Within DFT-r2SCAN, the point defect Na_Hg× in CsNaHgTe2 (space group I-4m2) (45-atom cell) is found to have an average outward movement of the atoms coordinating the defect site of 0.155 Å and a maximum host-atom displacement of 0.157 Å.
Within DFT-HSE06, the (11-20) surface plane of ordered Mg0.2Cd0.2Zn0.6Te (space group R3m) (4.4 Å film) is found to have a calculated smallest direct gap of 3.178 eV.
Within DFT-HSE06, potassium lanthanum sulfide (space group R-3m) is found to have an a-axis length of 4.282 Å and a c-axis lattice parameter of 22.04 Å. Experimentally, KLaS2 (R-3m) has a = 4.265, c = 21.929 Å (300 K, diffraction).
Within MEAM (force field), Mn6Fe3CoNi2 (space group Cm) is found to have an isotropic shear modulus μ (Hill approximation) of 49.86 GPa, a Young's modulus (Voigt–Reuss–Hill average) of 135.5 GPa, a highest zone-center phonon frequency of the computed cell of 258.3 cm-1, a mixing energy relative to Mn2FeNi and Mn2FeCo in the Cm structure of 0.296 meV per atom, a Poisson's ratio from the Hill-averaged bulk and shear moduli of 0.359 and a longitudinal sound velocity v_l (polycrystalline) of 5.366 km/s.
The point defect Pt_Ag× (next to 4 Ag and 8 Pt) in Pt5Ag3 (space group Cmmm) (32-atom cell, Pt-rich) was studied in r2SCAN+SOC (remark: doubtful: it includes the strain energy of another functional's geometry), where its defect formation enthalpy ΔH_f equals 0.10 eV.
Within BEEF-vdW, a neutral Se vacancy (site 1 of 5) in HfZr4Se10 (space group C2/m) (30-atom cell) (remark: doubtful) is found to have a cell spin magnetic moment of 0.390 Bohr magnetons and a largest local magnetic moment (spin contribution) of 0.053 Bohr magnetons.
The (0 1 0) surface plane of TiTaW2 (space group Imm2) (6.8 Å film) was studied in r2SCAN+rVV10, where its electronic DOS in a window of about ±0.2 eV centered on the Fermi energy equals 1.088 states/eV per atom.
Within DFT-r2SCAN, Sc4CuTe (space group P21/m) is found to have a formation energy per atom of -0.50 eV atom⁻¹.
The (11-20) surface plane of BeZn2SeTe2 (space group P3m1) (6.1 Å film) was studied in BEEF-vdW, where its EA equals 3.84 eV.
HfIn2 (space group I41/amd) was studied in DFT-r2SCAN, where its formation energy per atom equals -0.22 eV atom⁻¹.
Within DFT-HSE06, the (1 0 0) surface plane of stannite Ag2CdGeSe4 (14.7 Å film) is found to have a specific surface energy of 0.48 J m⁻².
Within DFT-HSE06, TiNbSb (space group P4/nmm) (remark: doubtful: it includes the strain energy of another functional's geometry) is found to have a formation energy per atom of -0.41 eV atom⁻¹.